## orthorhombic TiCuGaAl (#47), on the lattice of HfCuGaAl
DFT (r2SCAN) results
DOS within ~0.2 eV of E_F: 0.459 states/eV per atom
average v_F: 4.671 10⁵ m/s
directionally averaged bare plasma frequency: 4.481 eV
product of resistivity and electron mean free path, averaged over directions: 14.28 10⁻¹⁶ Ω m²

## monoclinic Mg2ZnCd2S2Te3 (#8)
MACE-MPA-0 (machine-learned potential) results
V/N: 30 A^3/atom

## tetragonal LaHfTaO6 (#102)
TM results
harmonic mean of the directional hole effective masses: 4.004 m0

## LiInS2 (R-3m)
r2SCAN+rVV10 results
V/N: 19 A^3/atom
expt.: LiInS2 (Pna21): volume 22.43 Å³/atom (diffraction)

## monoclinic K4BaSnSe2Te2 (#6)
DFT (r2SCAN) results
V/N: 45 A^3/atom

## tetragonal Ba2LiAuO4 (#123)
DFT (PBEsol) results
S-wave velocity of the polycrystalline material: 2.330 km/s
elastic-constant Debye temperature T_D: 310.4 K

## hexagonal LiHfNO (#187)
DD-RSH-CAM results
calculated bandgap energy: 3.7 eV

## α-Sn, -0.8% uniaxial strain along [001]
DFT (r2SCAN) results
calculated bandgap energy: 0.0 eV
expt.: unstrained Sn (α (gray tin), Fd-3m): band gap 0.0 eV (zero-gap)

## Zr3In3Al2 (P-62m)
DFT (r2SCAN) results
mass per unit volume: 6.652 g/cm³
mean distance to the closest neighbouring atom: 2.899 Å
a-axis lattice constant: 7.627 Å
unit cell dimension c: 3.330 Å
avg. NN distance at the Zr site (12 neighbors): 3.090 Å

## tetragonal TiRh4 (#139)
DFT (PBEsol) results
lowest ω_opt(Γ) (< 0 if imaginary): 73.29 cm-1

## monoclinic BiGaO3 (#8), +2% biaxial strain in the (001) plane, other dimensions held
hybrid DFT (HSE06) results
calculated bandgap energy: 3.6 eV

## trigonal Zr2SnS2Se4 (#156)
r2SCAN+D3(BJ) results
lowest ω_opt(Γ) (< 0 if imaginary): 21.31 cm-1

## monoclinic TiPtSSe3 (#6)
DFT-LDA results
DOS within ~0.2 eV of E_F: 0.078 states/eV per atom

## Al4P3As (P-4m2)
MACE-MPA-0 (machine-learned potential) results
remark: without LO-TO splitting
highest optical phonon frequency at Γ: 451 cm-1

## trigonal KAlO2 (#164)
DFT (PBEsol) results
remark: without LO-TO splitting
highest optical phonon frequency at Γ: 632 cm-1

## tetragonal Au2MgZn (#123)
MACE-MPA-0 (machine-learned potential) results
lowest ω_opt(Γ) (< 0 if imaginary): 56.30 cm-1

## monoclinic Cu2CdSiSSe3 (#8), -0.8% uniaxial strain along [100]
hybrid DFT (HSE06) results
a-axis lattice constant: 7.947 Å
unit cell dimension b: 8.052 Å
unit cell dimension c: 6.712 Å
mass per unit volume: 5.110 g/cm³
mean distance to the closest neighbouring atom: 2.296 Å
minimum first-shell distance around Cd: 2.578 Å

## rhombohedral Ba2BiSbO6, at 2 GPa
DFT (PBEsol) results
calculated bandgap energy: 1.9 eV

## orthorhombic Rh2Ni2MgIn3 (#69)
hybrid DFT (HSE06) results
calculated bandgap energy: 0.0 eV

## cubic Ca2AuP (#225)
hybrid DFT (HSE06) results
calculated bandgap energy: 0.7 eV

## CuCNO (P63mc)
r2SCAN+D3(BJ) results
remark: without LO-TO splitting
highest optical phonon frequency at Γ: 2418 cm-1

## cubic RbCs2P (#225)
r2SCAN+D3(BJ) results
V/N: 39 A^3/atom

## orthorhombic Nb5Pd (#65)
DFT (PBEsol) results
V/N: 17 A^3/atom

## 2H-VTe2 (#194)
r2SCAN+D3(BJ) results
total magnetic moment per atom: 0.3 μ_B/atom